First-principles data

- HfNb2CN2 in Imm2, +2.4% uniaxial strain along [010]: PET-MAD-S 1.6 (machine-learned potential) energy relative to the unstrained cell 9.766 meV/atom, uniaxial stress, positive in tension 11.14 GPa
- HfZrN2 in Amm2: PBE+rVV10L density of states within about 0.4 eV of the Fermi level 0.250 states/eV per atom
- rhombohedral ZnMgO2 in R3m, (0001) biaxial strain, ε = +0.5%: HSE06@PBE calculated smallest direct gap 3.328 eV [observed: ZnMgO2 (alloy, P63mc): band gap 4.5 eV (film)]
- orthorhombic Ni2PtMn in Pmmm: PET-OMat-S (machine-learned potential) lowest optical phonon at the zone centre (negative if imaginary) 108.2 cm⁻¹